Computed values

| formula | measured | functional | volume [Å³ per atom] |
|---|---|---|---|
| orthorhombic K3SbS4 | volume 29.12 Å³/atom (diffraction) | GGA-PBE | 30.8 |